Computed values

Formula; Space group; Functional; Average volume per atom [Å³/atom]; experiment
tetragonal Ni₃Fe₃Co₂; P4mm, No. 99; r²SCAN; 11.1; -
V3Mo2; R-3m; PET-MAD-S 1.6 (machine-learned potential); 14.3; -
hexagonal GaP; -; PBEsol; 20.1; GaP (F-43m): volume = 20.24 Å³/atom (diffraction)
Sr3MgIn2; P4/mmm; PBEsol; 33.1; -
Fe2Co; P-3m1; PET-OMat-S (machine-learned potential); 11.5; -
triclinic Sn₂LiCl₅; P1, No. 1; MACE-MPA-0 (machine-learned potential); 30.1; -
tetragonal GaZr₄Si; P4/mcc, No. 124; r²SCAN; 19.9; -
Pt2PdCu3; P4/mmm; EAM (force field); 13.0; -
LiAlS2; R3m; PBEsol; 17.2; -
LaScNi2Ga2; P-3m1; PBEsol; 17.8; -
monoclinic ordered CuAlS₁.₅Te₀.₅; C2, No. 5; HSE06; 20.6; -
orthorhombic ordered In₀.₂Ga₀.₈P₀.₂As₀.₈; Imm2, No. 44; PBEsol; 23.2; -